| Crystal | Symmetry | Case | Functional | Remark | Result | experiment |
|---|---|---|---|---|---|---|
| Hf2Ta3N5 | R-3m | - | PBEsol | - | heat of formation -1.45 eV/atom | - |
| trigonal ordered Na0.75Li0.25S | P3m1 | +2% equibiaxial strain in (0001) | PET-OMat-S (machine-learned potential) | - | atomic volume 21.9 Å³/atom | - |
| tetragonal In1 N4 Sc2 Y1 | I-4m2 | - | optB88-vdW | doubtful | mh* (harmonic average over directions) 0.420 m_0 | - |
| tetragonal Ni1 W1 | P4/mmm | - | PBE | - | single-crystal elastic constant C13 200.7 GPa; single-crystal elastic constant C33 344.5 GPa; single-crystal elastic constant C44 157.2 GPa | - |
| tetragonal Ag1 Cu1 Ni1 | I4mm | pressurized to 3 GPa | vdW-DF-C09 | - | computed Eg 0.00 eV | - |
| Cd4Zn2S3Se3 | P3m1 | - | PBEsol | - | compression modulus 59 GPa | - |
| orthorhombic C4 Ta2 W1 Zr1 | Cmmm | +2% equibiaxial strain in (010) | WC | - | atomic volume 11.6 Å³/atom | - |
| orthorhombic Co1 Si1 V1 | Pnma | - | PET-OMAD-S (machine-learned potential) | - | atomic volume 11.7 Å³/atom | volume 12.23 Å³/atom (293 K, diffraction) |